Calculated properties

Calculations on InGaTe$_{2}$ (space group I222) with DFT (r2SCAN) yield a volume per atom of 31.0 A^3/atom.

Calculations on NaMo$_{2}$O$_{4}$ (space group Fd$\bar{3}$m) with SCAN (remark: not the ground state) yield a magnetization M of 0.71 Bohr magnetons per atom.

With DFT (PBE), we obtain for Zn$_{4}$InGaO$_{7}$ (space group P6$_{3}$/mmc) (+2.4% isotropic strain within the (0001) plane) a CBM effective mass of 0.16 m0.

Calculations on InGa$_{3}$S$_{4}$ (space group P3m1) (+3% axial strain in the [1$\bar{1}$00] direction) with MACE-MPA-0+D3(BJ) (machine-learned potential) yield an energy relative to the unstrained structure of 5.417 meV atom⁻¹ and a σ (uniaxial, tension positive) of 2.421 GPa.

With HSE06@PBE, we obtain for an isolated sheet of HfSn$_{3}$S$_{4}$Se$_{4}$ (remark: doubtful) a VBM depth below vacuum of 6.54 eV.

Calculations on WGeSi2O8 (space group C2/m) (+1% uniaxial strain along [010]) with DFT (PBEsol) yield a volume per atom of 9.2 A^3/atom.

With DFT (PBEsol), we obtain for In$_{4}$Ga$_{2}$P$_{3}$Sb$_{3}$ (space group P3m1) (at the lattice parameters of In$_{4}$Al$_{2}$P$_{3}$Sb$_{3}$) a mean NN distance of 2.566 Å and a mean distance d$_{avg}$ of the 4 nearest atoms from the Ga site of 2.606 Å.

Calculations on an isolated sheet of GeCrTe$_{3}$ (isotropic in-plane strain of +1.2%) with DFT (LDA) yield a hole conductivity effective mass (directional harmonic mean) of 0.152 m0 and a max. atomic spin moment m$_{s}$ of 2.853 μ_B.

With WC, we obtain for Pd$_{4}$GeSi$_{3}$ (space group Pm) a N(E) within ~0.2 eV of E$_{F}$ of 0.245 states/eV per atom.

Calculations on TaSi$_{3}$C$_{4}$ (space group P3m1) (-1.6% axial strain in the [0001] direction) with DFT (PBE) yield a unit-cell parameter a of 3.174 Å, a c-axis lattice parameter of 10.45 Å, a volumetric mass density of 5.707 g/cm3, a mean NN distance of 1.920 Å, a minimum first-shell distance around Ta of 2.037 Å and a maximum distance from Ta to its first-shell neighbors of 2.152 Å.

With vdW-DF, we obtain for an isolated sheet of NbWSe$_{4}$ (isotropic in-plane strain of +0.5%) a N(E) within ~0.2 eV of E$_{F}$ of 0.548 states/eV per atom.

With DFT (PBE), we obtain for Co$_{4}$Nb$_{4}$Ge$_{7}$ (space group I4/mmm) a max. atomic spin moment m$_{s}$ of 0.000 μ_B.

With DFT (PBEsol), we obtain for ZrSi$_{2}$O$_{6}$ (space group C222) (3 GPa) a unit-cell parameter a of 5.142 Å, a lattice parameter b of 9.783 Å, a c-axis lattice parameter of 5.969 Å, a volumetric mass density of 2.692 g/cm3, a mean NN distance of 1.649 Å and a mean distance d$_{avg}$ of the 4 nearest atoms from the Zr site of 1.936 Å.

Calculations on rock-salt SrTe (-1.2% axial strain in the [001] direction) with SevenNet-0 (machine-learned potential) yield a volume per atom of 37.8 A^3/atom.

With rev-vdW-DF2, we obtain for Nb$_{4}$SSe$_{7}$ (space group P3m1) (-1% isotropic strain within the (0001) plane) (remark: doubtful) a N(E) within ~0.4 eV of E$_{F}$ of 0.689 states/eV per atom.

With DFT (LDA), we obtain for Ti$_{2}$TaMoCo$_{8}$ (space group P3m1) (remark: doubtful: it includes the strain energy of another functional's geometry) a ΔH$_{f}$ of -0.25 eV/atom.

With DFT (PBEsol), we obtain for an isolated sheet of CdNi$_{2}$Br$_{6}$ (uniaxially strained in-plane by -1%, normal to a shortest lattice vector) a VBM depth below vacuum of 6.03 eV.

Calculations on Mn$_{3}$FeP$_{4}$ (space group Pm) (-0.75% isotropic strain within the (010) plane) with DFT (PBE) yield a N(E) within ~0.2 eV of E$_{F}$ of 0.598 states/eV per atom, a spin polarization P close to the Fermi level of -55.00 %, a max. atomic spin moment m$_{s}$ of 1.475 μ_B, an energy relative to the unstrained structure of 1.492 meV atom⁻¹ and a direction-averaged in-plane stress σ$_{ip}$ (positive for tension) of -2.755 GPa.

Calculations on V$_{2}$Se$_{5}$ (space group I4/mmm) with PET-OMAD-S (machine-learned potential) yield a volume per atom of 33.2 A^3/atom.

Calculations on YScN$_{2}$ (space group P4/mmm) with LAK yield a volume per atom of 13.5 A^3/atom.

Calculations on GeZn$_{2}$O$_{3}$ (space group P6$_{3}$mc) with DFT (PBEsol) yield a hole conductivity effective mass (directional harmonic mean) of 2.485 m0.

Calculations on La$_{2}$Zr$_{2}$O$_{7}$ (space group Fd$\bar{3}$m) (-1.6% axial strain in the [001] direction) with DFT (LDA) yield a computed band gap of 3.74 eV.

Calculations on NiAg$_{2}$In (space group P3m1) (6 GPa) with DFT (PBEsol) yield a volumetric change of -4.824 %.

With DFT (PBE), we obtain for TaAlN (space group P4/nmm) a volume per atom of 13.3 A^3/atom.

With DFT (PBE), we obtain for TaNbC$_{2}$ (space group P$\bar{6}$m2) a ΔH$_{f}$ of -0.53 eV/atom.

With EAM (force field), we obtain for Ti$_{2}$TaCu$_{6}$Pt$_{3}$ (space group Pmm2) (remark: doubtful: it relaxed to a cell whose proportions differ from the given one's by over 8%) an incompressibility of 149 GPa.

Calculations on Sn2PbZrO6 (space group Fm-3m) with GLLB-SC yield a computed minimum vertical band gap of 3.395 eV.

Calculations on Na$_{2}$ZnGeO$_{4}$ (space group C222$_{1}$) with PBE+D3 yield a volume per atom of 13.7 A^3/atom. In experiments on Na2ZnGeO4 (Pc), the volume is 13.26 Å³/atom (diffraction).

Calculations on Mg$_{2}$Co$_{3}$Ni$_{3}$C$_{2}$ (space group P$\bar{4}$m2) with DFT (LDA) (remark: doubtful: it includes the strain energy of another functional's geometry) yield an energy relative to the Pmmm ordering of 11.12 meV atom⁻¹.

With DFT (r2SCAN), we obtain for Bi$_{2}$S$_{3}$ (space group R$\bar{3}$m) a volumetric mass density of 6.964 g/cm3, a mean NN distance of 2.753 Å, a unit-cell parameter a of 3.948 Å, a c-axis lattice parameter of 27.24 Å and a mean distance d$_{avg}$ of the 6 nearest atoms from the S site of 2.765 Å. Experiment gives Bi2S3 (bismuthinite, stibnite type, Pnma) a density of 6.8081 g/cm³ (299 K, X-ray diffraction).

Calculations on GeSi$_{11}$ (space group P$\bar{4}$m2) (+2.4% isotropic strain within the (001) plane) with DFT (LDA) yield an energy relative to the unstrained structure of 11.95 meV atom⁻¹ and a direction-averaged in-plane stress σ$_{ip}$ (positive for tension) of 3.923 GPa.

With hybrid DFT (HSE06), we obtain for an isolated sheet of WMoS$_{4}$ a VBM depth below vacuum of 6.24 eV.